Calculated properties

Calculations on Ti3GaC (No. 221) with SevenNet-l3i5 (machine-learned potential) (remark: without LO-TO splitting) yield a highest zone-center phonon frequency of 595 cm⁻¹.
With DFT (PBEsol), we obtain for HfCo8 (No. 139) (spins ferromagnetic) a net magnetic moment of 1.19 μB per atom.
Calculations on C6H2F4O2 (P21/c) (at 0.5 GPa) with r2SCAN+rVV10 yield a calculated band gap of 3.22 eV.
Calculations on rock-salt SnSe (Fm-3m) with rev-vdW-DF2 yield a bulk modulus of 51 GPa. In experiments on SnSe (alpha-SnSe, GeS type, orthorhombic Pnma), the bulk modulus is 31.1 GPa (synchrotron powder XRD in DAC).
With AM05, we obtain for Ba2Ag4InSi3 (No. 115) a calculated band gap of 0.00 eV.
Calculations on Ba2SrO3 (No. 71) (Immm order) with hybrid DFT (HSE06) yield a lattice constant a of 3.812 Å, a lattice constant b of 5.411 Å, a lattice constant c of 11.53 Å, a density of 5.728 g/cm³ and a mean distance to the nearest neighbour of 2.654 Å.
With PBEsol+DMFT, we obtain for karelianite (vanadium(III) oxide) (+0.5% biaxial strain in the (11-20) plane) a largest lasting moment of a d shell in the paramagnet of 1.622 μB, a largest instantaneous moment of a d shell of 2.061 μB and a mass enhancement of the quasiparticles of 4.862.
With DFT (PBEsol), we obtain for ZnAg2SnS4 (No. 23) a formation energy of -0.34 eV per atom.
With DFT (PBEsol), we obtain for TaPd (No. 221) a volume of 16.3 Å³ per atom.
With DFT (PBEsol), we obtain for NbAg8 (No. 139) a volume of 16.8 Å³ per atom.
With DFT (PBEsol), we obtain for PbAg2SnS4 (I222) (remark: doubtful: it relaxed to a cell whose proportions differ from the given one's by over 8%) a formation energy of -0.29 eV per atom.
Calculations on KTlAu2I4 (No. 23) with PET-OMAD-S (machine-learned potential) yield a lowest optical phonon at the zone centre (negative if imaginary) of 21.19 cm⁻¹.